First-principles data

monoclinic MnFe₂Co₃ (C2/m) | HISS | calculated band gap: 0.00 eV
cubic Rh₇Ag (Fm-3m), -2.4% biaxial strain in the (001) plane | HSEsol | calculated band gap: 0.00 eV
rhombohedral HfZr₆N₇ (R-3m), at 3 GPa | PBEsol | volume: 11.6 Å³ per atom
tetragonal Pt₁₂CuNi₂ (I4/m) | PBEsol | volume: 14.2 Å³ per atom
tetragonal CrFe₅Al₄ (P4/mmm) | MACE-MPA-0 (machine-learned potential) | formation energy: -0.26 eV per atom
tetragonal CoNiGa₂ (P4/mmm), P4/mmm order with 11% unlike pairs | rev-vdW-DF2 | density of states within about 0.4 eV of the Fermi level: 0.540 states/eV per atom | spin polarisation near the Fermi level: 3.03 % | largest spin moment on one atom: 0.334 μB
orthorhombic SrCu₂O₃ (Cmmm) | HSE06 (remark: doubtful: it includes the strain energy of another functional's geometry) | formation energy: -1.25 eV per atom
gamma′-AlCo₃ | HLE17 | magnetic moment: 1.06 μB per atom
monoclinic Si₆H₁₈F₂N₂Pd (C2/m) | r²SCAN+rVV10 | volume: 11.4 Å³ per atom
monoclinic MnFe₇B₈ (Cm) | SCAN+rVV10 | magnetic moment: 0.88 μB per atom
tetragonal Ti₆CoPt (I4/mmm), -1% biaxial strain in the (001) plane | MACE-MPA-0 (machine-learned potential) | energy relative to the unstrained cell: 1.139 meV/atom | mean in-plane stress, positive in tension: -1.153 GPa
trigonal Hf₂V₂SSe₇ (P3m1) | rev-vdW-DF2 (remark: doubtful: the cell isn't fully relaxed) | magnetic moment: 0.13 μB per atom
trigonal SnCd₃STe₃ (P3m1), +0.8% biaxial strain in the (11-20) plane | r²SCAN | volume: 34.2 Å³ per atom
GaAl3BAs5 (R3m), R3m order with 7% unlike pairs | HSE06 | formation energy: -0.36 eV per atom
tetragonal Mg₄GaIn₅ (P4/mmm) | mBEEF | calculated band gap: 0.00 eV
monoclinic IrNi₅ (C2/m), -0.8% uniaxial strain along [001] | PBEsol | magnetic moment: 0.49 μB per atom
PtNi6Cu (P4/mmm) | LDA | calculated band gap: 0.00 eV
triclinic C₆H₁₂Cl₂HgN₄Se₃ (P-1) | HSE06+D3 | calculated band gap: 3.27 eV
monoclinic HfTiS₃Se (Cm) | rev-vdW-DF2 | formation energy: -1.49 eV per atom
tetragonal Ru₂Ir₉Co (P4/mmm) | SCAN+rVV10 | density of states within about 0.4 eV of the Fermi level: 0.886 states/eV per atom | spin polarisation near the Fermi level: -1.73 % | largest spin moment on one atom: 2.034 μB
orthorhombic barium magnesium fluoride (Cmcm), +1% uniaxial strain along [010] | MACE-MPA-0 (machine-learned potential) | energy relative to the unstrained cell: 0.243 meV/atom | uniaxial stress, positive in tension: 0.510 GPa
Co2CuAl (P4/mmm) | PBEsol | bulk modulus: 189 GPa
cubic CsTlNaYCl₆ (F-43m) | LDA (remark: without LO-TO splitting) | highest zone-center phonon: 313 cm⁻¹
cubic pyrochlore calcium pyrotantalate, -0.8% uniaxial strain along [111] | PBEsol | volume: 12.8 Å³ per atom; vs measured: unstrained Ca2Ta2O7 (Fd-3m): volume = 12.67 Å³/atom (diffraction)